Computed values

Experimentally, NaClO3 (P213) has a static permittivity of 5.76 (301 K, at 1 kHz, constant stress). According to revPBE, sodium chlorate (NaClO3) [P2_13, no. 198] has a static dielectric constant of 6.6.
Experiment gives YVO4 (I41/amd) a static permittivity of 11.03 (polycrystal, microwave TE01δ resonator). At the r²SCAN level, zircon-type yttrium vanadate shows a static dielectric constant of 11.1.
Measurements on PbHfO3 (Pbam) find a static permittivity of 390 (300 K, at 100 kHz). According to HSE06+D3, orthorhombic lead hafnium oxide [Pbam, no. 55] has a static dielectric constant of 80.0.
As measured, CaSe (Fm-3m) has a static permittivity of 7.8. At the BLYP level, B1 calcium monoselenide shows a static dielectric constant of 13.6.
Measurements on InP (F-43m) find a static permittivity of 12.6 (cubic). At the RPBE level, zinc-blende InP [F-43m] shows a static dielectric constant of 15.3.
Measurements on Ba3V4O13 (C2/c) find a static permittivity of 9.6 (polycrystal, microwave dielectric measurement). According to PBE+D3, Ba3V4O13 [C2/c, no. 15] has a static dielectric constant of 10.4.
In the lab, YAlO3 (Pnma) shows a static permittivity of 16 (300 K, at 10 GHz). According to revPBE, YAP (yttrium monoaluminate) has a static dielectric constant of 19.2.
Measurements on YInO3 (P63cm) find a static permittivity of 10 (295 K, impedance spectroscopy). At the r²SCAN0 level, hexagonal yttrium indate [P6_3cm, no. 185] shows a static dielectric constant of 11.8.
Experiment gives Ag2Mo2O7 (P-1) a static permittivity of 13.3 (ceramic, microwave, sintered at 460 C). At the GGA-PBEsol level, triclinic disilver dimolybdate shows a static dielectric constant of 21.1.
In the lab, LiNb3O8 (P21/c) shows a static permittivity of 34 (ceramic, at microwave frequency). According to GGA-PBEsol, lithium triniobate (LiNb3O8) [P2_1/c, no. 14] has a static dielectric constant of 35.6.
Measurements on K2Mo2O7 (P-1) find a static permittivity of 9.8 (ceramic, 298 K, microwave frequency, 94.1% dense, cold sintered at 120 C). At the BLYP level, dipotassium dimolybdate (K2Mo2O7) [P-1, no. 2] shows a static dielectric constant of 13.1.
When Li2SO4·H2O (P21) is measured, the static permittivity is 6.5 (298 K, epsilon33 component). At the r²SCAN level, Li2SO4·H2O [P2_1, no. 4] shows a static dielectric constant of 5.2.